Calculated properties

We ran DFT-r2SCAN on MnZrSi (Pnma) and found that its calculated band gap is 0.00 eV.

We ran DFT-r2SCAN on Ga4CoTh (Cmcm) and found that its volume is 17.6 Å³ per atom.

We ran r²SCAN+U on Ni5P4O16 (P-1) and found that its calculated band gap is 0.38 eV.

When the Cr23C6-type Al3Co20B6 (100) surface is calculated with DFT-r2SCAN, the surface energy is 2.62 J/m².

We ran DFT-r2SCAN on half-Heusler CaLiAs and found that its density is 2.76 g/cm³, its energy above competing phases is 90 meV/atom and its cohesive energy is 3.32 eV/atom.

When Pt6FeMg (P4/mmm) (transition: Curie) is calculated with r²SCAN linear response, the mean-field Curie temperature by linear response is 350 K, the Curie-Weiss temperature by linear response is 350 K and the magnon bandwidth by linear response is 58 meV.

We ran DFT-r2SCAN on SnZn2Se4 (I-4) and found that its density is 5.23 g/cm³ and its cohesive energy is 2.98 eV/atom.

We ran PBEsol+DMFT at 600 K with J = 0.2 eV on Sr2RhO4 (I4/mmm) (j: 0.2, double counting: following, bands: pbesol, kelvin: 600) and found that its magnetic ions' share of the states at the poorer edge of the gap by DMFT, taken as 0 if there is no gap or a wide band sets it is 0.00 %.

When SrPbTi2O6 (Amm2) is calculated with DFT-r2SCAN, the formation energy is -3.00 eV per atom.

When NaSrP3O9·3H2O (P-1) is calculated with r²SCAN0, the formation energy is -2.04 eV per atom.

We ran r²SCAN+DMFT at 600 K with a fixed double counting, paramagnetic on Mo2Ca3O7 (Cc) (double counting: fixed, bands: r2scan, kelvin: 600) and found that its paramagnet's gap by DMFT is 0.0 eV, its paramagnet's largest lasting local moment along one axis by DMFT is 1.27 μB and its largest instantaneous local moment along one axis by DMFT is 1.99 μB.

Measurements on Ga3Hf5 (P63/mcm) find a formation enthalpy of -363.2 kJ/mol (298 K, direct synthesis calorimetry). We ran DFT-PBEsol on Ga3Hf5 (I4/mcm) and found that its formation energy is -0.42 eV per atom.

When the GeSb4Se4 (10-13) surface (P-3m1) is calculated with r²SCAN+rVV10, the work function is 4.49 eV.

We ran DFT-r2SCAN on AlNaS2 (I-42d) and found that its density is 2.10 g/cm³, its energy above competing phases is -56 meV/atom and its cohesive energy is 4.07 eV/atom.

When Na2Cu2Si4O11·2H2O (P-1) is calculated with DFT-HSE06, the calculated least direct gap is 4.69 eV.

We ran r²SCAN+DMFT at 600 K with a fixed double counting, paramagnetic on Co2Y13 (P-1) and found that its paramagnet's gap by DMFT is 0.0 eV, its mass enhancement by DMFT is 1.02, its electronic heat capacity coefficient γ by DMFT, per formula unit is 56.3 mJ/(mol K²), its largest instantaneous local moment along one axis by DMFT is 1.36 μB and its paramagnet's largest lasting local moment along one axis by DMFT is 0.09 μB.

As measured, NiSi (Pnma) has a density of 5.86 g/cm³ (B31 (MnP type)). We ran DFT-r2SCAN on MnP-type NiSi (Pnma) and found that its density is 6.06 g/cm³, its energy above competing phases is -29 meV/atom, its cohesive energy is 5.12 eV/atom and its states at Fermi level is 0.25 per eV per atom.

We ran r²SCAN+rVV10 on Ge2As2Te5 (P-3m1) and found that its shear modulus is 29 GPa and its Young's modulus is 70 GPa.

We ran DFT-r2SCAN on GaCa (Cmcm) and found that its volume is 25.7 Å³ per atom.

When In6Ba (P4/nbm) is calculated with DFT-r2SCAN, the net magnetic moment is 0.00 μB per atom.

When Ba3Sb2P (P-62m) is calculated with DFT-HSE06, the calculated band gap is 0.81 eV.

We ran DFT-r2SCAN on Ba5Ru2O9(O2) (C2/c) and found that its largest atomic moment is 1.42 μB, its magnetisation is 0.00 T and its lead of parallel spins over the best other order is -36 meV per magnetic atom.

We ran DFT-HSE06 on VScO3 (R-3) and found that its calculated band gap is 2.97 eV.

We ran the RPA on a reaction (on r²SCAN's orbitals) on PbI2Cl2 (C2/c) and found that its energy to give off solid I by the RPA is -0.85 eV per I atom.